DFT results

Compound & Symmetry & Case & Theory & Remark & Result & experimental value \\
\hline
YScInAlO$_{6}$ & R3 & -1.5% [1$\bar{1}$00] uniaxial strain & hybrid DFT (HSE06) & - & theoretical electronic band gap 5.3 eV & - \\
As2InB3N6 & P3m1 & at 8 GPa & DFT (r2SCAN) & - & theoretical electronic band gap 0.0 eV & - \\
TiNb3Ru6Al2 & P-3m1 & - & DFT (r2SCAN) & doubtful & average DOS within approximately ±0.4 eV of the Fermi level 0.271 states/eV per atom & - \\
Ce$_{2}$Pt$_{2}$CdPb & Cm & under biaxial strain of +3% in the (001) plane & DFT (PBE) & - & largest single-site spin moment (m$_{max}$) 0.690 μB; strain energy 14.28 meV per atom; mean in-plane stress σ$_{∥}$ (positive = tensile) 2.902 GPa & - \\
NiAuSi4 & P4/mmm & at 6 GPa & DFT (PBE) & - & mean atomic volume 15 A^3/atom & - \\
wurtzite zinc sulfide & - & +1.2% shear, axes [11$\bar{2}$0] and [1$\bar{1}$00] & PET-OMat-S (machine-learned potential) & - & strain energy 0.307 meV per atom; shearing stress (τ) 0.408 GPa & - \\
PtS2 & - & sheet & DFT (PBE) & - & EA 4.6 eV & - \\
MnPtNi$_{6}$ & P4/mmm & - & SCAN & - & net spin moment 1.1 μB per atom & - \\
Sc$_{4}$GaN$_{5}$ & I4/m & - & MACE-MPA-0 (machine-learned potential) & - & formation energy from the elements -1.5 eV atom⁻¹ & - \\
rock-salt zirconium nitride & Fm$\bar{3}$m & 2.5 GPa & DFT (PBE) & - & mean atomic volume 12 A^3/atom & ZrN (Fm-3m) at ambient pressure: volume = 11.99 Å³/atom (diffraction) \\
FeCo$_{3}$S$_{8}$ & R$\bar{3}$ & - & DFT (PBE) & - & a 7.757 Å; cell parameter along the c axis 9.507 Å; volumetric mass density 4.919 g/cm^3; mean nearest-neighbour (NN) spacing 2.212 Å & - \\
AlB$_{3}$P$_{4}$ & P$\bar{6}$m2 & - & PBE+D3(BJ) & - & hole effective mass m$_{h}$* harmonically averaged over directions 0.557 m₀ & - \\